1. cubic strontium cobaltite, -2.4% biaxial strain in the (001) plane: GGA-PBEsol computed band gap 0.00 eV
2. ordered Sn0.5Si0.5C (space group P63mc, #186): revPBE+D3 computed band gap 1.61 eV
3. weberite-type TaY3O7 (space group C2221, #20): HSE06@PBE computed band gap 5.48 eV
4. Li-Au compound LiAu3 (space group I4/mmm, #139), +1.5% biaxial strain in the (001) plane: WC computed band gap 0.00 eV
5. Ag2S (space group Cmcm), started as Cmc21: GGA-PBEsol computed band gap 0.97 eV [expt.: Ag2S (α, monoclinic): band gap 1.0 eV (298 K, approximate value)]
6. ordered Hf0.5Ti0.5O2 (space group I-4m2, #119): HSE06 computed band gap 3.73 eV [expt.: Hf0.5Ti0.5O2 (orthorhombic, Pbcn): optical gap 3.42 eV (film, annealed, indirect allowed transition, XPS Hf:Ti 0.38:0.62, optical absorption)]
7. Sc6InN7 (scandium indium nitride) (space group R-3m, #166), at 6 GPa: RPBE computed band gap 0.30 eV
8. Hf2ZrTiO8 (hafnium zirconium titanium oxide) (space group Pmm2, #25), at 5 GPa: HSE06 computed band gap 3.85 eV
9. lanthanum yttrium oxide (LaYO3) (space group P3m1, #156): HSE06@PBE computed band gap 5.92 eV
10. zinc-blende BP (space group F-43m): GGA-PBEsol computed band gap 1.09 eV [expt.: band gap 2.1 eV]
11. Pb4SeTe3 (space group R-3m), -3% uniaxial strain along [11-20]: HSE06 computed band gap 0.86 eV
12. VMoS2Se2 (space group P-6m2, #187), +0.75% biaxial strain in the (0001) plane: PBE+D3(BJ) computed band gap 0.00 eV
13. PbScPI2 (space group P-6m2, #187): r²SCAN computed band gap 1.05 eV
14. Ta3HfC2O2 (space group P3m1, #156), on the lattice of HfTa3C2N2: GGA-PBE computed band gap 0.00 eV
15. ordered Cd0.75Hg0.25Te (space group Pm, #6), +3% uniaxial strain along [010]: r²SCAN computed band gap 0.52 eV [expt.: Cd0.75Hg0.25Te (alloy, F-43m): optical gap 1.15 eV (film, electrodeposited as x = 0.72, annealed at 300 C with Hg loss, optical absorption)]
16. HfWO5 (space group Amm2): r²SCAN computed band gap 0.18 eV
17. Pt-Ni-Al compound PtNiAl3 (space group P3m1, #156), at 8 GPa: TPSS computed band gap 0.00 eV
18. germanium nitride (Ge3N4) (space group P31c, #159), -2% biaxial strain in the (0001) plane: TASK computed band gap 3.95 eV
19. cubic potassium hexafluorosilicate, +1.6% uniaxial strain along [001]: GGA-PBEsol computed band gap 7.07 eV [expt.: unstrained K2SiF6 (Fm-3m): optical gap 9.6 eV (powder, 7.3 K, exciton peak in synchrotron VUV luminescence excitation spectrum)]
20. GeSn3S5Se3 (space group Pm, #6), -0.8% biaxial strain in the (001) plane: LDA computed band gap 0.32 eV
21. Fe3SO6 (space group R3), at 5 GPa: HSEsol computed band gap 0.00 eV
22. ordered Ga0.75Al0.25As (space group Pm, #6), +1% biaxial strain in the (001) plane: BLYP+D3 computed band gap 0.57 eV [expt.: Ga0.75Al0.25As (alloy, F-43m): band gap 1.81 eV (film, 300 K, direct, reflectivity)]
23. Ga3InSe2S2 (space group P3m1, #156), -1.5% uniaxial strain along [1-100]: PBE0@PBE computed band gap 2.52 eV
24. Ga3P2N, sheet: HSE03 computed band gap 2.06 eV
25. PZT 50/50 (Pb2ZrTiO6) (space group Pmm2, #25), +0.5% biaxial strain in the (001) plane: GGA-PBEsol computed band gap 2.29 eV
26. SrAgAs (strontium silver arsenide) (space group P63/mmc, #194): HSE06 computed band gap 0.28 eV
27. Mn2CoO3 (manganese cobalt oxide) (space group P-3m1, #164): HSE06 computed band gap 2.92 eV
28. hafnium oxide (HfO2) (space group C2/m, #12), -1.6% biaxial strain in the (100) plane: GGA-PBE computed band gap 5.00 eV [expt.: unstrained HfO2 (phase not stated): band gap 5.8 eV (approximate)]
29. Lu-In-Ga compound LuIn2Ga (space group P4/mmm, #123): GGA-PBE computed band gap 0.00 eV
30. alpha-tin (space group Fd-3m, #227), +1% biaxial strain in the (111) plane, other dimensions held: r²SCAN computed band gap 0.00 eV [expt.: unstrained Sn (Fd-3m): band gap 0 eV (at an unstated temperature)]
31. MoSnSe4, sheet: HSE06 computed band gap 0.00 eV
32. ordered Sn0.5Ge0.5 (space group Pmna, #53), +1% biaxial strain in the (001) plane, other dimensions held: rSCAN computed band gap 0.00 eV